* Sr2PtSi3 (space group P6/mmm): r2SCAN meta-GGA formation energy from the elements -0.82 eV per atom
* NdAlO3 perovskite (space group R-3c): r2SCAN meta-GGA formation energy from the elements -3.58 eV per atom [observed: formation enthalpy = -1794.1 kJ/mol, or -3.7189 eV/atom (perovskite, 298 K)]
* TaTe5 (space group Cmcm): r²SCAN+rVV10 formation energy from the elements -0.18 eV per atom
* 2H delafossite CuAlO2: r²SCANh formation energy from the elements -2.33 eV per atom
* PbSnSe2 (space group R-3m): r²SCAN+rVV10 formation energy from the elements -0.55 eV per atom
* HfMn6Ga2Sn4 (space group P6/mmm): r2SCAN meta-GGA formation energy from the elements -0.15 eV per atom
* V2AlC MAX phase: r²SCAN+rVV10 formation energy from the elements -0.60 eV per atom [observed: formation enthalpy = -188 kJ/mol (give or take 0.037, at 298 K, from a reaction's equilibrium temperature)]
* Na2SiS3 (space group Cmc2_1): r2SCAN meta-GGA formation energy from the elements -1.16 eV per atom